According to HISS, tetragonal CaNb<sub>2</sub>Ir<sub>2</sub> in I4/mmm has an atomic volume of 20 Å^3/atom.
At the TM level, CsKPdI2Cl2 in P2/m shows an atomic volume of 36 Å^3/atom.
According to r2SCAN, AuSbO4 in I-4 has an atomic volume of 15 Å^3/atom.
According to PET-OMAD-S (machine-learned potential), orthorhombic Sc<sub>3</sub>Zr in Pmm2 has an atomic volume of 23 Å^3/atom.
At the HSE06 level, NbCuCo4 in F-43m shows an atomic volume of 13 Å^3/atom.
At the r2SCAN level, Zn2SnSiAs4 in I-42m (-0.8% biaxial strain in the (001) plane) shows an atomic volume of 23 Å^3/atom.
According to PBEsol+D3, tetragonal Ba<sub>2</sub>La<sub>2</sub>InGa<sub>3</sub>Al<sub>4</sub> in I4mm has an atomic volume of 25 Å^3/atom.
At the HSE06 level, cubic MoRu<sub>2</sub>Zn in Fm-3m (pressure: 10 GPa) shows an atomic volume of 13 Å^3/atom.
At the WC level, orthorhombic Ba<sub>2</sub>SrF<sub>6</sub> in Immm shows an atomic volume of 18 Å^3/atom.
At the r2SCAN level, TaNb2Mo2Rh in I4mm shows an atomic volume of 16 Å^3/atom.
At the PET-OMAD-S (machine-learned potential) level, cubic Ti<sub>4</sub>Ir<sub>3</sub>RhSb<sub>4</sub> in P-43m shows an atomic volume of 19 Å^3/atom.
At the SCAN+rVV10 level, MgZn2O3 in P3m1 (at 15 GPa) shows an atomic volume of 11 Å^3/atom.
At the MS-B86bl level, cubic Pt<sub>2</sub>B in Fm-3m shows an atomic volume of 13 Å^3/atom.
According to PET-OMAD-S+D3(BJ) (machine-learned potential), Mg6TeS5 in Cm has an atomic volume of 23 Å^3/atom.
Experimentally, SrTiO3 (Pm-3m) has a volume of 11.91 Å³/atom (diffraction). According to PBEsol, cubic strontium titanium oxide has an atomic volume of 12 Å^3/atom.
According to r²SCAN+D3(BJ), In3GaSe4 in R3m (+1.5% biaxial strain in the (0001) plane) has an atomic volume of 29 Å^3/atom.
At the SevenNet-l3i5 (machine-learned potential) level, cubic Y<sub>3</sub>SiC in Pm-3m shows an atomic volume of 23 Å^3/atom.
At the r²SCAN+rVV10 level, trigonal GaB<sub>2</sub>N<sub>2</sub>P in P3m1 shows an atomic volume of 11 Å^3/atom.
At the optB88-vdW level, hexagonal TaPtGa in P6<sub>3</sub>/mmc shows an atomic volume of 16 Å^3/atom.
At the HSE06 level, orthorhombic TiNbPtAl<sub>5</sub> in Pmm2 shows an atomic volume of 16 Å^3/atom.
According to LDA, orthorhombic SnGe<sub>2</sub>Si<sub>2</sub> in Imm2 has an atomic volume of 23 Å^3/atom.
According to HSE03, tetragonal Ba<sub>2</sub>CuAl<sub>7</sub> in P-4m2 has an atomic volume of 23 Å^3/atom.
At the SevenNet-0 (machine-learned potential) level, tetragonal BaTiRuAs<sub>2</sub> in I-4m2 shows an atomic volume of 22 Å^3/atom.
As measured, LaScO3 (Pnma) has a volume of 13.31 Å³/atom (diffraction). At the SevenNet-0+D3(BJ) (machine-learned potential) level, hexagonal lanthanum scandium oxide (LaScO<sub>3</sub>) in P6<sub>3</sub>/mmc shows an atomic volume of 15 Å^3/atom.
At the MS-PBEl level, orthorhombic Be<sub>2</sub>Zn<sub>2</sub>STe<sub>3</sub> in Pmm2 shows an atomic volume of 23 Å^3/atom.
According to BEEF-vdW, triclinic K<sub>6</sub>B<sub>2</sub>As<sub>3</sub>P in P1 has an atomic volume of 32 Å^3/atom.
According to PBEsol, tetragonal YCuGa<sub>5</sub> in P4/mmm has an atomic volume of 18 Å^3/atom.
According to MACE-MPA-0+D3(BJ) (machine-learned potential), monoclinic TaNbO<sub>2</sub>I<sub>6</sub> in Cm has an atomic volume of 31 Å^3/atom.
According to PBEsol, monoclinic Si<sub>3</sub>GeC<sub>6</sub> in Cm ((100)-plane biaxial strain: -0.75%) has an atomic volume of 10 Å^3/atom.
At the PBEsol level, tetragonal PdPt<sub>5</sub>Cu<sub>2</sub> in I4/mmm shows an atomic volume of 14 Å^3/atom.
According to SCAN+rVV10, triclinic Ta<sub>4</sub>As<sub>3</sub>P<sub>5</sub> in P1 has an atomic volume of 16 Å^3/atom.
At the LDA level, anti-CdI2-type dititanium monoxide shows an atomic volume of 12 Å^3/atom.